Calculated properties

Formula & Space group & Case & Method & Remark & net magnetization [μ_B/atom] & measured \\
\hline
FePtSb & No. 189 & - & DFT (PBE) & - & 0.90 & - \\
FePd & No. 166 & -3% (10-10) biaxial strain & DFT (LDA) & - & 1.59 & unstrained Fe0.5Pd0.5 (alloy, Fm-3m): saturation moment per atom = 1.604 μB \\
Fe6CoPd5 & No. 123 & - & DFT (PBE) & - & 1.70 & - \\
Ge2VSbTe5 & P3m1 & +1% uniaxial strain along [11-20], other dimensions held & DFT (LDA) & - & 0.23 & - \\
Co3Pd3In2Bi2 & No. 25 & - & DFT (PBEsol) & - & 0.26 & - \\
Cr2AlNbSe6 & No. 146 & - & DFT (LDA) & - & 0.42 & - \\
Mn6AgGe4 & No. 166 & - & DFT (PBE) & - & 1.32 & - \\
VMoN2 & No. 123 & P = 3 GPa & DFT (PBE) & doubtful & 0.08 & - \\
CdCuO2 & No. 160 & -0.5% uniaxial strain parallel to [0001] & DFT (LDA) & - & 0.00 & - \\
V4GaS8 & No. 216 & under uniaxial strain of +2.4% in the [001] direction, other dimensions fixed & DFT (PBE) & - & 0.38 & unstrained V4GaS8 (F-43m): saturation moment per atom = 0.062 μB \\
MnIO4 & Pnma & - & PBE+U & - & 0.67 & - \\
RbCr3P5O19 & Cm & - & PBE+U & - & 0.21 & - \\